Computed values

Within r2SCAN meta-GGA, alpha-MgSO4 (under an applied pressure of 7.5 GPa) (remark: without LO-TO splitting) is found to have a highest Γ-point phonon frequency of 1272 cm^-1. Experiment gives MgSO4 (Pnma) at ambient pressure a highest zone-centre phonon of 1256 cm⁻¹ (powder, Raman spectroscopy).
Within rVV10, HfSnS3Se (Pm) (on the lattice of TiSnS3Se) (remark: without LO-TO splitting) is found to have a highest Γ-point phonon frequency of 323 cm^-1.
Within HSE06 hybrid DFT, the Pt-Cu-Al compound PtCu2Al (I-4m2, #119) (remark: without LO-TO splitting) is found to have a highest Γ-point phonon frequency of 276 cm^-1.
hexagonal Sb2Te (P-3m1, #164) (+1.5% biaxial strain in (10-10), no Poisson relaxation) was studied in r2SCAN+D3(BJ) (remark: without LO-TO splitting), where its highest Γ-point phonon frequency equals 174 cm^-1. Experiment gives Sb2Te (P-3m1) a highest zone-centre phonon of 162 cm⁻¹ (film, Raman at room temperature).
Within DFT (PBEsol), SrTi2C2 (strontium titanium carbide) (I4/mmm, #139) (constrained to the SrMn2C2 lattice) (remark: doubtful: it relaxed to a cell whose proportions differ from the given one's by over 8%; without LO-TO splitting) is found to have a highest Γ-point phonon frequency of 664 cm^-1.
Cu2CdSiSe4 (Pmn21) (+2% uniaxial strain along [100]) was studied in r2SCAN meta-GGA (remark: without LO-TO splitting), where its highest Γ-point phonon frequency equals 408 cm^-1.
Within DFT-LDA, the Ti-Ru-Cu compound Ti2RuCu (Fm-3m, #225) (remark: without LO-TO splitting) is found to have a highest Γ-point phonon frequency of 259 cm^-1.
Li2MoBr6 (R-3) was studied in r2SCAN+rVV10 (remark: without LO-TO splitting), where its highest Γ-point phonon frequency equals 285 cm^-1.
HgCa2O2Cl2 (C2/m, #12) was studied in DFT (PBEsol) (remark: without LO-TO splitting), where its highest Γ-point phonon frequency equals 596 cm^-1.
InKH2F4 (I422, #97) was studied in PET-MAD-S 1.6 (machine-learned potential) (remark: without LO-TO splitting), where its highest Γ-point phonon frequency equals 1445 cm^-1.
Within MACE-MPA-0 (machine-learned potential), Y2HfP3 (yttrium hafnium phosphide) (I4/mmm, #139) (remark: without LO-TO splitting) is found to have a highest Γ-point phonon frequency of 332 cm^-1.
Within DFT (PBEsol), the Ta-Nb-Cu-Al compound TaNbCu3Al3 (P4mm, #99) (remark: without LO-TO splitting) is found to have a highest Γ-point phonon frequency of 348 cm^-1.